Ga2Al2AsSb3 [R3m, rhombohedral], -2.25% strain along [0001], no Poisson relaxation | PET-OMat-S (machine-learned potential) (remark: without LO-TO splitting) | highest zone-center phonon 333 cm⁻¹
BaTiO3 [Amm2], at 10 GPa | PBEsol (remark: doubtful) | lowest optical phonon at the zone centre (negative if imaginary) 52.60 cm⁻¹
Be2C [Fm-3m] | r²SCAN | volume 6.7 Å³ per atom; vs measured: volume 6.77 Å³/atom (diffraction)
demicheleite-(Cl) (bismuth sulfide chloride), +3% biaxial strain in (001), no Poisson relaxation | PBE+D3(BJ) | static dielectric constant 50.5
Mg2HgPAs [P3m1, trigonal] | PBE | volume 21.4 Å³ per atom
Ge8S2Se5Te [Pm, monoclinic], uniaxial strain ε = +1% along [100] | rev-vdW-DF2 | calculated band gap 0.67 eV
TlGaTe2, sheet | PBEsol | lattice constant a 4.192 Å | mean distance to the nearest neighbour 2.694 Å | height between the outermost atoms 5.330 Å | shortest distance from Te to its first shell of neighbours 2.709 Å | longest distance from Te to its first shell of neighbours 2.851 Å
CoNiSi [F-43m, cubic] | r²SCAN | magnetic moment 0.64 μB per atom
CuGa4 [Im-3m, cubic] | PET-OMat-S (machine-learned potential) | bulk modulus 60 GPa
RuNiTi2 [P4/mmm, tetragonal], at a pressure of 6 GPa | rSCAN | density of states within about 0.2 eV of the Fermi level 0.945 states/eV per atom
Sr2HfTiN4 [C2/m, monoclinic] | PBEsol | volume 13.3 Å³ per atom
gold [I4/mmm, tetragonal] | AM05 | density of states within about 0.2 eV of the Fermi level 0.282 states/eV per atom | mean Fermi velocity 13.79 10⁵ m/s